How well do first-principles methods describe NdAu3Al7 (R-3c)?

Volume. Calculations give 18.2 Å³/atom with r²SCAN. Experiment gives 18.07 Å³/atom (diffraction).